{"formula": "CsAuBr2I", "sg": "I4/mmm", "xc": "r2SCAN", "average volume per atom [A^3/atom]": 38}
{"formula": "Sn3Ge7C2", "sg": "Cm", "xc": "PBEsol", "average volume per atom [A^3/atom]": 21}
{"formula": "Ni6PtPd", "sg": "Fm-3m", "xc": "PET-OMat-S (machine-learned potential)", "average volume per atom [A^3/atom]": 12}
{"formula": "GaAg2PdSc4", "sg": "R-3m", "xc": "PBEsol", "computed band-gap energy [eV]": 0.0}
{"formula": "InCaF6", "sg": "Fm-3m", "case": "-1.5% equibiaxial strain in (001)", "xc": "MACE-MPA-0 (machine-learned potential)", "average volume per atom [A^3/atom]": 22}
{"formula": "NaCuPS4", "sg": "I-4", "xc": "mBEEF", "maximum atom-resolved spin moment [Bohr magnetons]": 0.397}
{"formula": "Cd5Zn3K2P2As4", "sg": "Fmm2", "xc": "PBEsol", "computed Eg (direct) [eV]": 0.213}
{"formula": "ZnHg2Mg2Se5", "sg": "Imm2", "case": "at the lattice parameters of Mg2Cd2ZnSe5", "xc": "PBEsol", "computed band-gap energy [eV]": 0.6}
{"formula": "Bi2SbTe4", "sg": "Imma", "xc": "LDA", "density of states within about 0.4 eV of the Fermi energy [states/eV per atom]": 0.364}
{"formula": "Al4CuNiCo2", "sg": "Amm2", "xc": "r2SCAN+rVV10", "average volume per atom [A^3/atom]": 12}
{"formula": "WAs", "sg": "P63/mmc", "xc": "LDA", "density of states within about 0.2 eV of the Fermi energy [states/eV per atom]": 0.770}
{"formula": "Re4Ta3Si", "sg": "Pmmm", "xc": "PBEsol", "average volume per atom [A^3/atom]": 15}
{"formula": "Al4CuRu", "sg": "P4/mmm", "case": "+1.5% equibiaxial strain in (001)", "xc": "WC", "density of states within about 0.2 eV of the Fermi energy [states/eV per atom]": 0.447}
{"formula": "Ti2I5Br", "sg": "Amm2", "case": "+1% equibiaxial strain in (001)", "xc": "r2SCAN+D3(BJ)", "average volume per atom [A^3/atom]": 35}
{"formula": "C7H7BrN2S", "sg": "P-1", "case": "at 3 GPa", "xc": "DD-RSH-CAM", "computed Eg (direct) [eV]": 5.456}
{"formula": "β-MoSi2", "sg": "P6222", "case": "-0.5% uniaxial strain along [11-20]", "xc": "r2SCAN", "computed band-gap energy [eV]": 0.2}
{"formula": "NbAu3SeTe3", "sg": "R3m", "xc": "MGGAC", "CBM effective mass [mₑ]": 1.18}
{"formula": "GaZn2Y", "sg": "Cmcm", "xc": "PBEsol", "average volume per atom [A^3/atom]": 18}
{"formula": "AgPd2PtMg4", "sg": "R-3m", "xc": "WC", "computed band-gap energy [eV]": 0.0}
{"formula": "Hf3Te2Se", "sg": "R32", "xc": "optPBE-vdW", "Hill-averaged shear modulus GH [GPa]": 59.36, "Young's modulus E in the Hill approximation [GPa]": 149.9, "C11 [GPa]": 149.4, "C12 [GPa]": 65.31, "C13 [GPa]": 86.46, "C33 [GPa]": 187.8}
{"formula": "Ga3PAs2", "sg": "P-3m1", "case": "at the lattice parameters of In3PAs2", "xc": "vdW-DF", "computed band-gap energy [eV]": 0.0}
{"formula": "Pt5Co3", "sg": "P4/mmm", "xc": "MACE-MPA-0 (machine-learned potential)", "frequency of the lowest Γ-point optical mode (negative values denote imaginary frequencies) [cm⁻¹]": 51.71}
{"formula": "PtPdY3La2", "sg": "P-1", "case": "-0.75% equibiaxial strain in (001)", "xc": "PBEsol", "average volume per atom [A^3/atom]": 27}
{"formula": "Zn5Be2S5Se2", "sg": "R3m", "xc": "SG4", "remark": "doubtful: it includes the strain energy of another functional's geometry", "formation energy per atom [eV per atom]": -0.7}
{"formula": "Nb2Cu", "sg": "I4/mcm", "xc": "r2SCAN", "density of states within about 0.2 eV of the Fermi energy [states/eV per atom]": 0.825}
{"formula": "CdMn3Ge2", "sg": "P6/mmm", "xc": "WC", "density of states within about 0.2 eV of the Fermi energy [states/eV per atom]": 0.679, "electron spin polarization in an energy window around EF [%]": -37.67, "maximum atom-resolved spin moment [Bohr magnetons]": 2.290}
{"formula": "SnFe3", "sg": "P6_3/mmc", "case": "+1% axial strain along [1-100] at fixed cross-section", "xc": "r2SCAN", "magnetic moment per atom [μB/atom]": 1.9, "experimental value": "SnFe3 (P63/mmc): net moment = 1.7 μB/atom (at 2 K, by SQUID magnetometry, on a single crystal)"}
{"formula": "C3Te2", "sg": "Cmce", "case": "at 8 gigapascals", "xc": "vdW-DF", "computed band-gap energy [eV]": 0.0}
{"formula": "SnCo4Nb8Sb3", "sg": "Cm", "case": "-2.4% equibiaxial strain in (100)", "xc": "r2SCAN", "average volume per atom [A^3/atom]": 17}
{"formula": "PtLuLiGe", "sg": "F-43m", "xc": "MS1", "remark": "doubtful: the gap is so narrow that the bands may be inverted", "directionally averaged hole effective mass (harmonic mean) [mₑ]": 0.218}
{"formula": "Ir3Ag2Co2", "sg": "Cm", "case": "+0.8% equibiaxial strain in (001)", "xc": "HISS", "density of states within about 0.2 eV of the Fermi energy [states/eV per atom]": 0.258, "electron spin polarization in an energy window around EF [%]": 15.48, "maximum atom-resolved spin moment [Bohr magnetons]": 2.316}
{"formula": "Sn6Cu3Au2Co", "sg": "P3m1", "xc": "r2SCAN", "density of states within about 0.4 eV of the Fermi energy [states/eV per atom]": 0.411}